Computed values

[DFT (PBEsol)] vacancy-ordered double perovskite rubidium hexachlorostannate(IV) (remark: without LO-TO splitting): highest Γ-point phonon frequency = 302 cm-1 [observed: highest zone-centre phonon = 318 cm⁻¹ (at room temperature, by Raman spectroscopy, on small crystals)]
[DFT (PBEsol)] CaAl2Si2-type BaCd2As2 (remark: without LO-TO splitting): highest Γ-point phonon frequency = 165 cm-1
[DFT-LDA] B1 caesium iodide (remark: without LO-TO splitting): highest Γ-point phonon frequency = 72 cm-1 [observed: CsI (Pm-3m): highest zone-centre phonon = 63.7 cm⁻¹ (give or take 1.7)]
[DFT (PBEsol)] Al2NP (space group P3m1) (remark: without LO-TO splitting): highest Γ-point phonon frequency = 643 cm-1